Calculated properties

compound & symmetry & case & method & remark & result & measured \\
\hline
Zr4GaGeC2 & P-6m2 & - & AM05 & - & DOS near E$_F$ (about ±0.2 eV) 0.333 states/eV per atom & - \\
monoclinic ZrTiC & C2/m, No. 12 & - & DFT (PBEsol) & - & DOS near E$_F$ (about ±0.2 eV) 0.607 states/eV per atom; orientationally averaged unscreened plasma frequency 3.318 eV; mean ρ$_0$ × λ over crystal directions 15.28 10⁻¹⁶ Ω m² & - \\
monoclinic NiAl$_2$ & P2$_1$/m, No. 11 & - & DFT (LDA) & - & DOS near E$_F$ (about ±0.2 eV) 0.440 states/eV per atom & - \\
Pb5C4Ge & I-4m2 & -0.5% biaxial strain in the (001) plane & hybrid DFT (HSE06) & - & DOS near E$_F$ (about ±0.2 eV) 0.115 states/eV per atom; E$_{strain}$ 0.403 meV per atom; mean in-plane stress σ$_∥$ (positive = tensile) -0.632 GPa & - \\
hexagonal Ca$_3$Zn & P$\bar{6}$m2, No. 187 & - & hybrid DFT (HSE06) & - & DOS near E$_F$ (about ±0.2 eV) 0.853 states/eV per atom; G$_{Hill}$ 5.91 GPa; isotropic Young's modulus in the Voigt–Reuss–Hill (VRH) scheme 16.10 GPa; stiffness matrix element C11 23.86 GPa; stiffness matrix element C12 18.77 GPa; stiffness matrix element C13 12.61 GPa & - \\
cubic V$_6$PtMg & Pm$\bar{3}$, No. 200 & - & DFT (r2SCAN) & doubtful: the average over energy may be far from the value at the Fermi level itself, and can even change the other way & DOS near E$_F$ (about ±0.2 eV) 1.124 states/eV per atom & - \\
Al2B & R-3m & - & DFT (r2SCAN) & - & DOS near E$_F$ (about ±0.2 eV) 0.255 states/eV per atom; orientationally averaged unscreened plasma frequency 9.582 eV; ω$_p$ (basal plane) 9.753 eV; c-axis Drude plasma frequency 9.231 eV; mean ρ$_0$ × λ over crystal directions 7.140 10⁻¹⁶ Ω m²; product of resistivity and electron mean free path in the ab plane 6.957 10⁻¹⁶ Ω m² & - \\
tetragonal La$_3$Zn$_2$Ga & P4/mmm, No. 123 & -1.5% equibiaxial strain in (100) & DFT (PBEsol) & - & DOS near E$_F$ (about ±0.2 eV) 1.031 states/eV per atom; E$_{strain}$ 1.933 meV per atom; mean in-plane stress σ$_∥$ (positive = tensile) -0.889 GPa & - \\
SnTe3 & P4/mmm & - & WC & doubtful: the k-mesh, or the interpolation on it, may be too coarse & DOS near E$_F$ (about ±0.2 eV) 0.485 states/eV per atom; ⟨v$_F$⟩ 10.00 10⁵ m/s & - \\
trigonal SnPt$_2$Se$_6$ & P$\bar{3}$m1, No. 164 & +1.5% biaxial strain parallel to (0001), zero out-of-plane strain & r2SCAN+D3(BJ) & - & DOS near E$_F$ (about ±0.2 eV) 0.095 states/eV per atom; E$_{strain}$ 6.174 meV per atom; mean in-plane stress σ$_∥$ (positive = tensile) 2.813 GPa & - \\
B20 MnGe & - & - & DFT (r2SCAN) & - & DOS near E$_F$ (about ±0.2 eV) 0.491 states/eV per atom; degree of spin polarisation around E$_F$ -15.40 %; highest spin magnetic moment among all atomic sites 2.853 Bohr magnetons & ordered moment = 1.81 μB (B20, for Mn, neutron powder diffraction) \\
tetragonal Ti$_2$Ru$_4$NiAl$_3$ & P4mm, No. 99 & - & MVS & - & DOS near E$_F$ (about ±0.2 eV) 0.436 states/eV per atom & - \\
Hf3IrAl3Si2 & P-62m & - & DFT (PBEsol) & - & DOS near E$_F$ (about ±0.2 eV) 0.613 states/eV per atom; G$_{Hill}$ 66.98 GPa; isotropic Young's modulus in the Voigt–Reuss–Hill (VRH) scheme 175.6 GPa; stiffness matrix element C11 214.6 GPa; stiffness matrix element C12 119.3 GPa; stiffness matrix element C13 118.1 GPa & - \\
tetragonal Y$_2$CuZnAs$_2$O$_2$ & P$\bar{4}$m2, No. 115 & +0.8% equibiaxial strain in (110) & r2SCAN+D3(BJ) & - & DOS near E$_F$ (about ±0.2 eV) 0.179 states/eV per atom; E$_{strain}$ 1.064 meV per atom; mean in-plane stress σ$_∥$ (positive = tensile) 1.260 GPa & - \\
orthorhombic MoP$_2$ & Cmc2$_1$, No. 36 & -1% equibiaxial strain in (100) & DFT (r2SCAN) & - & DOS near E$_F$ (about ±0.2 eV) 0.166 states/eV per atom; E$_{strain}$ 3.891 meV per atom; mean in-plane stress σ$_∥$ (positive = tensile) -4.244 GPa & - \\
tetragonal InSn & P4/mmm, No. 123 & uniaxially strained by -1% along [100] & DFT (r2SCAN) & - & DOS near E$_F$ (about ±0.2 eV) 0.481 states/eV per atom; ⟨v$_F$⟩ 11.94 10⁵ m/s & - \\
MgAg2Cu & I4/mmm & -2.4% biaxial strain in the (110) plane & r2SCAN+SOC & - & DOS near E$_F$ (about ±0.2 eV) 0.280 states/eV per atom; ⟨v$_F$⟩ 12.60 10⁵ m/s; E$_{strain}$ 8.348 meV per atom; mean in-plane stress σ$_∥$ (positive = tensile) -3.699 GPa & - \\
rhombohedral Ta$_2$W$_3$Mo$_2$ & R$\bar{3}$m, No. 166 & - & DFT (LDA) & - & DOS near E$_F$ (about ±0.2 eV) 0.403 states/eV per atom & - \\
cubic MnFe$_2$In & Fm$\bar{3}$m, No. 225 & - & hybrid DFT (HSE06) & - & DOS near E$_F$ (about ±0.2 eV) 0.422 states/eV per atom; degree of spin polarisation around E$_F$ -24.42 %; highest spin magnetic moment among all atomic sites 4.082 Bohr magnetons & - \\
tetragonal Nb$_2$Mn & I4/mmm, No. 139 & - & DFT (PBEsol) & - & DOS near E$_F$ (about ±0.2 eV) 0.544 states/eV per atom; ⟨v$_F$⟩ 5.611 10⁵ m/s; G$_{Hill}$ 68.89 GPa; isotropic Young's modulus in the Voigt–Reuss–Hill (VRH) scheme 186.8 GPa; stiffness matrix element C11 346.3 GPa; stiffness matrix element C12 158.3 GPa & - \\
ScLa2Y & P4/mmm & - & OFR2 & - & DOS near E$_F$ (about ±0.2 eV) 1.348 states/eV per atom; ⟨v$_F$⟩ 3.097 10⁵ m/s & - \\
tetragonal V$_5$Mo$_2$ & I4/mmm, No. 139 & under 5 GPa & TPSS & - & DOS near E$_F$ (about ±0.2 eV) 1.182 states/eV per atom & - \\
hexagonal AlGa & P$\bar{6}$m2, No. 187 & - & DFT (PBEsol) & - & DOS near E$_F$ (about ±0.2 eV) 0.425 states/eV per atom; orientationally averaged unscreened plasma frequency 13.07 eV; ω$_p$ (basal plane) 12.71 eV; c-axis Drude plasma frequency 13.76 eV; mean ρ$_0$ × λ over crystal directions 4.779 10⁻¹⁶ Ω m²; product of resistivity and electron mean free path in the ab plane 5.031 10⁻¹⁶ Ω m² & - \\
monoclinic HfZr$_2$Se$_3$Te$_3$ & Cm, No. 8 & - & DFT (r2SCAN) & - & DOS near E$_F$ (about ±0.2 eV) 0.146 states/eV per atom & - \\
trigonal MoTaSnSe$_6$ & P3m1, No. 156 & - & SCAN+rVV10 & - & DOS near E$_F$ (about ±0.2 eV) 0.365 states/eV per atom & - \\
AlB2-type YSi$_2$ & - & uniaxially strained by +1.2% along [1$\bar{1}$00] & AM05 & - & DOS near E$_F$ (about ±0.2 eV) 0.566 states/eV per atom; ⟨v$_F$⟩ 6.936 10⁵ m/s & - \\
HfTiCo2W2 & Imm2 & - & DFT (r2SCAN) & - & DOS near E$_F$ (about ±0.2 eV) 1.128 states/eV per atom & - \\
cubic Ir$_7$Ga & Fm$\bar{3}$m, No. 225 & - & hybrid DFT (HSE06) & - & DOS near E$_F$ (about ±0.2 eV) 0.722 states/eV per atom & - \\
orthorhombic CaCuAg & Imma, No. 74 & - & DFT (LDA) & - & DOS near E$_F$ (about ±0.2 eV) 0.611 states/eV per atom & - \\
cubic FeAu$_7$ & Fm$\bar{3}$m, No. 225 & - & DFT (PBEsol) & not the ground state & DOS near E$_F$ (about ±0.2 eV) 0.998 states/eV per atom; degree of spin polarisation around E$_F$ -68.74 %; highest spin magnetic moment among all atomic sites 3.123 Bohr magnetons & - \\
hexagonal LaPt$_3$Al$_2$ & P6/mmm, No. 191 & - & DFT (r2SCAN) & - & DOS near E$_F$ (about ±0.2 eV) 0.303 states/eV per atom & - \\
cubic NiCo$_3$ & Pm$\bar{3}$m, No. 221 & - & DFT (r2SCAN) & - & DOS near E$_F$ (about ±0.2 eV) 0.747 states/eV per atom; ⟨v$_F$⟩ 3.902 10⁵ m/s; degree of spin polarisation around E$_F$ -67.98 %; highest spin magnetic moment among all atomic sites 1.958 Bohr magnetons & - \\